DFT results

BiAlO3 (I4/mcm), on the lattice of InAlO3 by GGA-PBE → hole effective mass (harmonic mean over directions) 1.084 mₑ
rhombohedral Al6 Ga1 N7 (#160) by GGA-PBEsol → electron effective mass m* 0.38 mₑ
NaMnVF6 (P42nm), +1% biaxial strain in the (001) plane, other dimensions held by r²SCAN (remark: doubtful) → strain-induced change in total energy 0.835 meV per atom
2H-copper indium oxide (#194), (0001) biaxial strain, ε = -2% by PET-OMAD-S (machine-learned potential) → average volume per atom 13.3 Å^3/atom; vs expt.: unstrained CuInO2 (R-3m): volume = 13.60 Å³/atom (diffraction)